Task: estimate the DFT (r2SCAN) result for intermetallic TaRh (space group #65).
Answer: V/N 15.8 Å³ per atom

Measurements on LuSe (Fm-3m) find a volume of 21.67 Å³/atom (diffraction).
Task: estimate the DFT-PBEsol result for LuSe (lutetium monoselenide) (space group #194).
Answer: V/N 21.6 Å³ per atom

Task: estimate the rVV10 result for GeH2Br2 (dibromogermane) (space group #12).
Answer: V/N 23.3 Å³ per atom

Task: estimate the DFT (r2SCAN) result for ordered chalcopyrite zinc tin phosphide ((110) plane strained biaxially by +3%).
Answer: V/N 23.6 Å³ per atom